Computed values

Within DFT-PBEsol, neutral Sr_{i} in Pt2SrZr2 in I4/mmm, no. 139 (25-atom host supercell) (remark: doubtful: the average over energy may be far from the value at the Fermi level itself, and can even change the other way) is found to have a DOS near E_F (about ±0.4 eV) of 0.604 states/eV per atom. Ti2Co3Ga in P-3m1 was studied in MACE-MPA-0 (machine-learned potential), where its C44 equals 57.81 GPa, its Poisson's ratio (Voigt–Reuss–Hill average) equals 0.330, its v_L (polycrystal) equals 5.970 km/s, its speed of sound (shear waves, polycrystal) equals 3.005 km/s and its Debye temperature from elastic constants equals 430.8 K. The (0001) surface of rhombohedral NdOF in R-3m (6.5 Å film) was studied in DFT-r2SCAN, where its surface energy equals 0.97 J/m². Within DFT-r2SCAN, HfSe8Ti2V in P2/m, no. 10 is found to have a calculated energy gap of 0.00 eV. CuOY3 in Cmcm, no. 63 was studied in DFT-HSE06, where its calculated energy gap equals 0.00 eV. Within DFT-HSE06, Ca2O5W in C2, no. 5 is found to have a calculated largest gap near E_F of 5.169 eV and a calculated electronic gap between occupied and empty levels of 5.169 eV. CuPt2Ru5Zn2 in C2, no. 5 was studied in DFT-PBEsol, where its DOS near E_F (about ±0.4 eV) equals 1.082 states/eV per atom and its ω_max(Γ) of the simulation cell equals 248.6 1/cm. Te_{Se} (3-fold site) in ScSe5 in Cmcm, no. 63 (1 of 30 replaced) was studied in r2SCAN+D3(BJ), where its lattice parameter a equals 3.540 Å, its length of lattice vector b equals 14.38 Å, its c equals 12.23 Å, its average distance from the dopant site to its nearest neighbor equals 2.473 Å and its relative change in volume per atom equals 1.209 %. Within WC, the (11-20) surface of AlHPRb in P63mc, no. 186 (7.9 Å slab) is found to have a valence band maximum below the vacuum level of 3.19 eV. An ultrathin sheet of BrSbTe in P3m1, no. 156 (2-layer stack) was studied in r2SCAN+D3(BJ) (remark: doubtful), where its CBM depth below vacuum equals 5.73 eV. Within WC, A15 V3Sn in Pm-3n is found to have a DOS near E_F (about ±0.4 eV) of 1.404 states/eV per atom. Within r2SCAN+rVV10, neutral Ca_{W} in CaN4Sr2W in Pmn21, no. 31 (32-atom host supercell) is found to have a total spin moment m_s of the cell of 4 μ_B and a maximum local spin moment of 0.852 μ_B. Hg_{Ag} in chalcopyrite silver gallium disulfide in I-42d, no. 122 (1 of 8 replaced) was studied in BEEF-vdW (remark: doubtful: it includes the strain energy of another functional's geometry), where its substitution energy equals 1.28 eV. Ba3O3Sr in R3m, no. 160 was studied in DFT-PBEsol (remark: doubtful: the gap is so narrow that the bands may be inverted), where its average electron effective mass equals 0.28 m₀. Hg2S2Se3Te5Zn8 in C2, no. 5 was studied in mBJ, where its optical absorption threshold at 10 per micron equals 2.371 eV, its reflectance R at λ = 589 nm equals 24.56 %, its index of refraction at 589 nm equals 2.942, its optical constant k at λ = 589 nm equals 0.243, its index of refraction at 193 nm equals 2.088 and its optical constant k at λ = 193 nm equals 2.071. LaYTa2O8 in C2 was studied in vdW-DF-cx, where its V/N equals 12.9 A^3/atom. Lu_{Ti} in Cu3Au-type Pt3Ti (1 of 8 replaced) was studied in r2SCAN-L (remark: doubtful), where its DOS near E_F (about ±0.4 eV) equals 0.522 states/eV per atom. Within DFT-HSE06, the (110) surface of Fe4Ge in I4/m, no. 87 (13.1 Å slab) (remark: doubtful: it includes the strain energy of another functional's geometry) is found to have a surface energy of 2.41 J/m². The (110) surface of NaCl-type scandium monoselenide (15.3 Å slab) was studied in HISS, where its electron work function equals 3.05 eV. Within DFT-r2SCAN, neutral V_{Al} (site 3 of 3) in Al4Pt3TiY2 in P-4m2, no. 115 (30-atom host supercell) is found to have an average nearest-neighbor outward relaxation at the defect site of -0.218 Å and a maximum change in position of a host atom of 0.556 Å. The (11-20) surface of LaScO3 (lanthanum scandium oxide) in P-6m2, no. 187 (8.9 Å slab) was studied in mBEEF, where its CBM depth below vacuum equals 4.11 eV. wurtzite gallium monophosphide was studied in DFT-HSE06, where its lattice parameter a equals 3.849 Å, its c equals 6.341 Å, its crystal density equals 4.112 g/cm^3, its mean nearest-neighbour distance equals 2.361 Å and its average bond length from P to its 4 closest atoms equals 2.364 Å. Experimentally, GaP (P63mc) has a = 3.842, c = 6.335 Å (nanostructure, synchrotron X-ray diffraction). Experimentally, GaP (zincblende, F-43m) has a density of 4.136 g/cm³. Neutral V_{Mg} (4-fold site) in Ag4Mg6Y in P-6m2, no. 187 (33-atom cell, chemical potentials of the pure elements) was studied in DFT (LDA), where its formation enthalpy equals 1.16 eV. Within DFT-r2SCAN, neutral V_{Pt} (11-fold site) in PbPt5Si in P4/mmm, no. 123 (28-atom cell, chemical potentials of the pure elements) is found to have a formation enthalpy of 1.09 eV. Within DFT-r2SCAN, the (100) surface of Ag4Sr in I4/mmm, no. 139 (8.6 Å slab) is found to have a calculated energy gap of 0.00 eV. Within r2SCAN+D3(BJ), the (11-20) surface of CF2Y2 in P-3m1, no. 164 (10.9 Å slab) is found to have a CBM depth below vacuum of 1.65 eV. Within DFT-PBEsol, the (10-11) surface of Al4Co3 in R-3m, no. 166 (10.2 Å slab) is found to have a surface energy of 2.32 J/m². F4KO2OsRb in Cm, no. 8 was studied in DFT-r2SCAN, where its K2OsO2F4–Rb2OsO2F4 mixing energy (C2/m endmembers as reference) equals 4.219 meV atom⁻¹. Within SevenNet-0 (machine-learned potential), CuFePd4Pt3 in Fmm2, no. 42 is found to have a speed of sound (shear waves, polycrystal) of 1.704 km/s and a Debye temperature from elastic constants of 233.6 K. Within HSEsol, neutral V_{La} in La4Pt in I4/m, no. 87 (25-atom host supercell) is found to have a DOS near E_F (about ±0.4 eV) of 1.014 states/eV per atom. AuCu2GeTe4 in I-42m, no. 121 was studied in DFT-r2SCAN, where its lattice parameter a equals 6.061 Å and its c equals 11.95 Å. Within DFT-HSE06, C4CrMoTi2 in P-1, no. 2 is found to have a DOS near E_F (about ±0.4 eV) of 0.172 states/eV per atom and a maximum local spin moment of 2.304 μ_B.